First-principles data

PBE run on Ge5Si in P-62m, hexagonal finished: lattice constant a = 6.970 Å, lattice constant c = 6.634 Å, density = 4.655 g/cm³, mean distance to the nearest neighbour = 2.443 Å
PBEsol run on Pb2TiSnO6 in Pmm2, orthorhombic finished: lattice constant a = 3.994 Å, lattice constant b = 7.932 Å, lattice constant c = 4.138 Å, density = 8.575 g/cm³, mean distance to the nearest neighbour = 2.047 Å
PBE run on WNb2C3 in P-3m1, +1% biaxial strain in the (0001) plane finished: lattice constant a = 3.176 Å, lattice constant c = 7.637 Å, density = 10.10 g/cm³, mean distance to the nearest neighbour = 2.222 Å, shortest distance from W to its first shell of neighbours = 2.203 Å, longest distance from W to its first shell of neighbours = 2.203 Å
PBE run on TaNb2N3 in Immm finished: lattice constant a = 3.112 Å, lattice constant b = 4.416 Å, lattice constant c = 9.430 Å, density = 10.48 g/cm³, mean distance to the nearest neighbour = 2.188 Å
r2SCAN run on Ti3W3Ir2 in Pmm2, orthorhombic finished: lattice constant a = 4.936 Å, lattice constant b = 5.041 Å, lattice constant c = 4.975 Å, density = 14.48 g/cm³, mean distance to the nearest neighbour = 2.549 Å, shortest distance from Ti to its first shell of neighbours = 2.452 Å
PBE+D3(BJ) run on MoReS4 in P-3m1, trigonal finished: lattice constant a = 3.138 Å, lattice constant c = 23.88 Å, density = 6.693 g/cm³, mean distance to the nearest neighbour = 2.395 Å, shortest distance from Re to its first shell of neighbours = 2.382 Å, longest distance from Re to its first shell of neighbours = 2.414 Å
PBEsol run on Ni2Zn2SbAs in P4mm, tetragonal, -1.5% uniaxial strain along [001] finished: lattice constant a = 3.587 Å, lattice constant c = 6.766 Å, density = 8.485 g/cm³, mean distance to the nearest neighbour = 2.514 Å, shortest distance from As to its first shell of neighbours = 2.523 Å, longest distance from As to its first shell of neighbours = 2.610 Å
PBEsol run on Ba3Zr2S7 in I4/mmm, tetragonal finished: lattice constant a = 4.964 Å, lattice constant c = 25.46 Å, density = 4.335 g/cm³, mean distance to the nearest neighbour = 2.675 Å; vs observed: a = 4.998, c = 25.502 Å (295 K)